Simulation summary

formula  space group  case  method  remark  result  experiment
CrCs2F6Na  Fm-3m  -  BLYP  -  mean atomic volume 17.4 Å^3/atom  CrCs2F6Na (R-3m): volume = 17.06 Å³/atom (diffraction)
Al7Co2Cu4Ni2  P3m1  -1.2% isotropic strain within the (0001) plane  EAM (force field)  -  strain energy per atom 2.336 meV atom⁻¹; mean biaxial stress (tension positive) -2.057 GPa  -
S6SnZn5  P3m1  -  MACE-MPA-0+D3(BJ) (machine-learned potential)  -  ΔE_f -0.76 eV/atom  -
Br3CsCu2  Cmcm  -  DFT-PBE  -  electron effective mass 0.33 mₑ  -
AlCuMoNi  Pmmm  -1% isotropic strain within the (001) plane  DFT-PBEsol  -  computed VBM–CBM gap 0.00 eV  -
Ni2PdPt  C2/m  -  BLYP  -  density of states within about 0.2 eV of the Fermi energy 1.569 states/eV per atom; avg. Fermi velocity v_F 2.376 10⁵ m/s; spin polarisation in the vicinity of the Fermi level -75.05 %; largest local spin magnetic moment μ_spin 0.824 μB  -
NbW6  Fmmm  -  PET-OMat-S (machine-learned potential)  -  mean atomic volume 16.4 Å^3/atom  -
CaAl2S4  Fd-3m  -  PET-OMat-S (machine-learned potential)  -  ΔE_f -1.26 eV/atom  -
CuAu-ordered GaP0.5As0.5  P-4m2  -  DFT-r2SCAN  -  a 3.930 Å; c-axis lattice parameter 5.557 Å; crystal density 4.747 g cm⁻³; mean nearest-neighbor separation 2.393 Å  -
ordered BaZr0.5Ti0.5O3  P4/mmm  +3% [110] uniaxial strain  DFT-r2SCAN  -  ⟨ε_⊥⟩ -0.665 %  -
GeO8Zr3  Pmm2  -  SevenNet-0 (machine-learned potential)  -  mean atomic volume 11.6 Å^3/atom  GeO8Zr3 (I-42m): volume = 10.91 Å³/atom (diffraction)
ordered ZnSe0.5Te0.5  P3m1  -  PBE+D3+U  -  computed VBM–CBM gap 0.73 eV  ZnSe0.5Te0.5 (alloy, F-43m): band gap = 2.12 eV
MoReS8W2  Imm2  -  PBE+D3(BJ)  -  a 3.138 Å; unit-cell edge length b 24.20 Å; c-axis lattice parameter 5.463 Å; crystal density 7.258 g cm⁻³; mean nearest-neighbor separation 2.396 Å; minimum distance from W to its nearest neighbors 2.405 Å  -
ZrTaSiN  R3m  -  MACE-MPA-0 (machine-learned potential)  -  modulus of rigidity (Hill average) 41.43 GPa; isotropic Young's modulus in the Voigt–Reuss–Hill (VRH) scheme 112.3 GPa; elastic tensor component C11 229.9 GPa; elastic tensor component C12 129.3 GPa; elastic tensor component C13 115.2 GPa; elastic tensor component C33 114.4 GPa  -
ordered WTe0.75S1.25  -  atomically thin sheet, biaxial strain ε_∥ = -1.5%  PET-OMat-S (machine-learned potential)  -  strain energy per atom 5.538 meV atom⁻¹; avg. in-plane σ_2D (tension > 0) -1.821 N/m  -
AsFeO2S  Pmm2  -  optB88-vdW  doubtful: it includes the strain energy of another functional's geometry  ΔE_f -0.60 eV/atom  -
Pb2SSe  -  sheet, on the lattice of Sn2SSe  HSE06@PBE  doubtful: the k-points may have missed a band edge, or a crossing of bands  computed VBM–CBM gap 0.86 eV  -
fcc Ag  -  at a pressure of 2 GPa  optB88-vdW  -  mean atomic volume 17.9 Å^3/atom  Ag (Fm-3m) at ambient pressure: volume = 17.05 Å³/atom (293 K, diffraction)
Na3As-type Rb3Sb  -  -1.2% isotropic strain within the (0001) plane  PBE0@PBE  -  computed VBM–CBM gap 1.28 eV  unstrained Rb3Sb (β, Fm-3m): band gap = 1.0 eV
cubic LaAlO3  Pm-3m  +0.8% biaxial strain in the (001) plane  DFT-PBE  -  electron effective mass 0.56 mₑ  -
ordered ScIn0.5Ga0.5O3  R3  +2% isotropic strain within the (11-20) plane  DFT-PBEsol  -  c-axis lattice parameter 14.26 Å; crystal density 5.325 g cm⁻³; mean nearest-neighbor separation 2.020 Å; minimum distance from O to its nearest neighbors 1.953 Å; longest O–neighbour distance in the first coordination sphere 2.295 Å; strain perpendicular to the (11-20) plane -1.788 %  -
rock-salt LiCl  Fm-3m  at 6 GPa  DFT (LDA)  -  electron effective mass 0.39 mₑ  -
BiSb3Se6  -  atomically thin sheet  DFT-PBE  -  computed minimum vertical band gap 0.959 eV  -
villiaumite (FNa)  -  -  MACE-MPA-0 (machine-learned potential)  without LO-TO splitting  maximum zone-center phonon frequency (no LO-TO splitting) 204 cm⁻¹  highest zone-centre phonon = 250.5 cm⁻¹